When Sr2AlTaO6 (Fm-3m) is measured, a = 7.791 Å (double perovskite). r2SCAN gives cubic double perovskite Sr2AlTaO6 an a of 7.787 angstrom, a ρ of 6.741 g/cm³ and a mean NN distance of 2.088 angstrom. PBEsol predicts that tetragonal Sr4Zn (I4/mmm, No. 139) has an a of 3.966 angstrom, a c-axis length of 26.59 angstrom, a ρ of 3.303 g/cm³ and a mean NN distance of 3.595 angstrom. r2SCAN gives orthorhombic GaAlN2 (Pmn2_1, No. 31) (-3% equibiaxial strain in (001)) an a of 3.051 angstrom, a unit cell dimension b of 5.286 angstrom, a c-axis length of 5.165 angstrom, a ρ of 4.973 g/cm³, a mean NN distance of 1.865 angstrom and a smallest first-neighbour distance of gallium of 1.904 angstrom. Measurements on unstrained PdO (P42/mmc) find a density of 8.31 g/cm³. Measurements on unstrained PdO (tetragonal, P42/mmc) find a = 3.043 Å. r2SCAN predicts that tetragonal PdO (P42/mmc) (+3% uniaxial strain along [001]) has an a of 3.013 angstrom, a c-axis length of 5.534 angstrom, a ρ of 8.089 g/cm³, a mean NN distance of 2.046 angstrom, a smallest first-neighbour distance of oxygen of 2.046 angstrom and a longest O bond length in the first coordination shell of 2.046 angstrom. r2SCAN predicts that trigonal Nb3Co2Cu (P-3m1, No. 164) (ε_[11-20] = -2%, uniaxial) has an a of 4.302 angstrom, a c-axis length of 5.366 angstrom, a ρ of 9.023 g/cm³, a mean NN distance of 2.538 angstrom, a smallest first-neighbour distance of copper of 2.683 angstrom and a longest Cu bond length in the first coordination shell of 2.874 angstrom. HSE06 predicts that CsRbAu2Se2 (Amm2) has an a of 7.112 angstrom, a unit cell dimension b of 7.128 angstrom, a c-axis length of 8.678 angstrom, a ρ of 5.815 g/cm³, a mean NN distance of 2.816 angstrom and a Rb–neighbour distance averaged over the 13 closest atoms of 3.933 angstrom. HSE06 gives Li3LuAs2 (C2/m) an a of 7.237 angstrom, a unit cell dimension b of 4.181 angstrom, a c-axis length of 6.678 angstrom, a ρ of 5.680 g/cm³, a mean NN distance of 2.596 angstrom and a Lu–neighbour distance averaged over the 6 closest atoms of 2.926 angstrom. r2SCAN predicts that cubic SrNiO3 (Pm-3m, No. 221) has an a of 3.796 angstrom, a ρ of 5.897 g/cm³, a mean NN distance of 2.055 angstrom and a Sr–neighbour distance averaged over the 12 closest atoms of 2.685 angstrom. Measurements on TiSi2 (Fddd) find a = 4.8, b = 8.268, c = 8.552 Å (diffraction, on the paper's own axes). Measurements on unstrained TiSi2 (C54, Fddd) find a density of 4.04 g/cm³. r2SCAN predicts that C54 TiSi2 (+0.8% equibiaxial strain in (100)) has an a of 4.769 angstrom, a unit cell dimension b of 8.297 angstrom, a c-axis length of 8.586 angstrom, a ρ of 4.068 g/cm³, a mean NN distance of 2.542 angstrom and a smallest first-neighbour distance of titanium of 2.561 angstrom. r2SCAN predicts that monoclinic Sc2InAlN4 (Pm, No. 6) (ε_[010] = -2%, uniaxial) has an a of 5.291 angstrom, a unit cell dimension b of 3.363 angstrom, a c-axis length of 6.033 angstrom, a ρ of 4.452 g/cm³, a mean NN distance of 1.996 angstrom and a smallest first-neighbour distance of nitrogen of 1.886 angstrom. Measurements on SiO2 (C2221) find a = 5.034, b = 8.755, c = 8.212 Å (diffraction, on the paper's own axes) and a density of 2.26 g/cm³ (α-tridymite). r2SCAN predicts that SiO2 (C2221) has an a of 4.937 angstrom, a unit cell dimension b of 8.819 angstrom, a c-axis length of 8.216 angstrom, a ρ of 2.231 g/cm³, a mean NN distance of 1.607 angstrom and a smallest first-neighbour distance of oxygen of 1.602 angstrom. r2SCAN predicts that orthorhombic TiAgB (Cmcm, No. 63) (-1.2% equibiaxial strain in (100)) has an a of 3.379 angstrom, a unit cell dimension b of 14.60 angstrom, a c-axis length of 3.023 angstrom, a ρ of 7.417 g/cm³, a mean NN distance of 2.170 angstrom and a smallest first-neighbour distance of boron of 1.742 angstrom. r2SCAN+rVV10 gives monoclinic Sn3GeSe4 (Pm, No. 6) an a of 4.574 angstrom, a unit cell dimension b of 4.043 angstrom, a c-axis length of 11.42 angstrom, a ρ of 5.857 g/cm³, a mean NN distance of 2.679 angstrom and an angle between the a and c axes of the conventional cell of 90.19 °. r2SCAN predicts that monoclinic ZnCdP4 (Pc, No. 7) has an a of 5.112 angstrom, a unit cell dimension b of 5.263 angstrom, a c-axis length of 9.563 angstrom, a ρ of 3.896 g/cm³, a mean NN distance of 2.266 angstrom and an angle between the a and c axes of the conventional cell of 91.30 °. In the lab, unstrained WTe2 (orthorhombic, Pmn21) shows a density of 9.51 g/cm³. r2SCAN+rVV10 predicts that WTe2 (R3m) (-1.5% biaxial strain in the (0001) plane) has an a of 3.495 angstrom, a c-axis length of 21.72 angstrom, a ρ of 9.518 g/cm³, a mean NN distance of 2.717 angstrom, a smallest first-neighbour distance of tungsten of 2.717 angstrom and a longest W bond length in the first coordination shell of 2.718 angstrom. r2SCAN predicts that tetragonal Hf2PbAs3 (P-4m2, No. 115) has an a of 3.892 angstrom, a c-axis length of 8.267 angstrom, a ρ of 10.46 g/cm³, a mean NN distance of 2.765 angstrom and a Pb–neighbour distance averaged over the 8 closest atoms of 2.915 angstrom. PBEsol predicts that orthorhombic Sn2Ge3C (Imm2, No. 44) has an a of 3.893 angstrom, a unit cell dimension b of 11.87 angstrom, a c-axis length of 5.684 angstrom, a ρ of 5.910 g/cm³ and a mean NN distance of 2.228 angstrom. Experimentally, unstrained Ti3Pt (A15, Pm-3n) has a = 5.024 Å. r2SCAN predicts that cubic Ti3Pt (Pm-3n, No. 223) (-1% equibiaxial strain in (111)) has an a of 5.008 angstrom, a ρ of 8.960 g/cm³, a mean NN distance of 2.572 angstrom, a smallest first-neighbour distance of platinum of 2.778 angstrom, a longest Pt bond length in the first coordination shell of 2.821 angstrom and a strain perpendicular to the (111) plane of 1.113 %. In the lab, Bi4O7 (P-1) shows a = 6.725, b = 6.995, c = 7.796 Å (295 K, synchrotron and neutron powder diffraction, on the paper's own axes). r2SCAN gives triclinic Bi4O7 (P-1, No. 2) (-2% equibiaxial strain in (001)) an a of 6.632 angstrom, a unit cell dimension b of 6.870 angstrom, a c-axis length of 7.896 angstrom, a ρ of 9.394 g/cm³, a mean NN distance of 2.129 angstrom and a smallest first-neighbour distance of oxygen of 2.048 angstrom. r2SCAN predicts that monoclinic BaSr4N2S2 (C2/m, No. 12) has an a of 13.95 angstrom, a unit cell dimension b of 5.034 angstrom, a ρ of 4.093 g/cm³, a mean NN distance of 2.666 angstrom and an angle between the a and c axes of the conventional cell of 125.2 °. r2SCAN predicts that tetragonal HfZrHgIn (I4/mmm, No. 139) (under 15 GPa pressure) has an a of 4.266 angstrom, a c-axis length of 16.74 angstrom, a ρ of 12.76 g/cm³, a mean NN distance of 2.977 angstrom and an average of the 12 shortest interatomic distances from the Hg site of 2.988 angstrom. r2SCAN gives orthorhombic ZrPtNiZn (Imm2, No. 44) an a of 4.424 angstrom, a unit cell dimension b of 4.427 angstrom, a c-axis length of 6.260 angstrom, a ρ of 11.12 g/cm³, a mean NN distance of 2.708 angstrom and a Zr–neighbour distance averaged over the 8 closest atoms of 2.710 angstrom. r2SCAN predicts that cubic Cs3TeO4F (P-43m, No. 215) has an a of 6.180 angstrom, a ρ of 4.286 g/cm³, a mean NN distance of 2.379 angstrom, a smallest first-neighbour distance of fluorine of 3.090 angstrom and a longest F bond length in the first coordination shell of 3.090 angstrom. r2SCAN predicts that tetragonal ScZrCoZn (P4mm, No. 99) has an a of 3.248 angstrom, a c-axis length of 6.573 angstrom, a ρ of 6.237 g/cm³, a mean NN distance of 2.792 angstrom, a smallest first-neighbour distance of zinc of 2.865 angstrom and a longest Zn bond length in the first coordination shell of 3.314 angstrom. r2SCAN gives monoclinic Ba2Cu2O3 (C2/m, No. 12) an a of 13.34 angstrom, a unit cell dimension b of 4.073 angstrom, a c-axis length of 5.583 angstrom, a ρ of 5.054 g/cm³, a mean NN distance of 1.991 angstrom and an angle between the a and c axes of the conventional cell of 103.1 °. r2SCAN gives tetragonal Zn2SnSe4 (I-4, No. 82) an a of 5.625 angstrom, a c-axis length of 11.35 angstrom, a ρ of 5.231 g/cm³ and a mean NN distance of 2.478 angstrom. r2SCAN predicts that rhombohedral Pt3Ga (R-3m, No. 166) has an a of 5.527 angstrom, a c-axis length of 6.767 angstrom, a ρ of 18.22 g/cm³, a mean NN distance of 2.763 angstrom and a Ga–neighbour distance averaged over the 12 closest atoms of 2.763 angstrom. r2SCAN gives tetragonal Cs5CuO2Te (P4/mmm, No. 123) an a of 5.973 angstrom, a c-axis length of 9.538 angstrom, a ρ of 4.332 g/cm³ and a mean NN distance of 2.705 angstrom. r2SCAN gives monoclinic BaSrPb4Te6 (C2/m, No. 12) an a of 8.164 angstrom, a unit cell dimension b of 14.15 angstrom, a c-axis length of 8.148 angstrom, a ρ of 6.804 g/cm³, a mean NN distance of 3.251 angstrom and an angle between the a and c axes of the conventional cell of 109.4 °. Experiment gives unstrained La2O3 (D5_2 type, P-3m1) a = 3.94, c = 6.14 Å. Experiment gives unstrained La2O3 (P-3m1) a density of 6500 kg/m³. r2SCAN gives A-type La2O3 (ε_[1-100] = -1.5%, uniaxial) an a of 3.901 angstrom, a c-axis length of 6.152 angstrom, a ρ of 6.596 g/cm³, a mean NN distance of 2.422 angstrom, a smallest first-neighbour distance of oxygen of 2.361 angstrom and a longest O bond length in the first coordination shell of 2.756 angstrom. In the lab, unstrained NbSi2 (hexagonal, P6222) shows a density of 5.7 g/cm³ (298 K). r2SCAN predicts that orthorhombic NbSi2 (Cmcm, No. 63) (+1.2% equibiaxial strain in (001)) has an a of 3.584 angstrom, a unit cell dimension b of 14.43 angstrom, a c-axis length of 3.543 angstrom, a ρ of 5.403 g/cm³, a mean NN distance of 2.524 angstrom and a smallest first-neighbour distance of niobium of 2.640 angstrom. r2SCAN gives rhombohedral SrLa2SnO6 (R3, No. 146) (under 4 GPa pressure) an a of 5.986 angstrom, a ρ of 6.378 g/cm³, a mean NN distance of 2.156 angstrom and an average of the 6 shortest interatomic distances from the La site of 2.483 angstrom.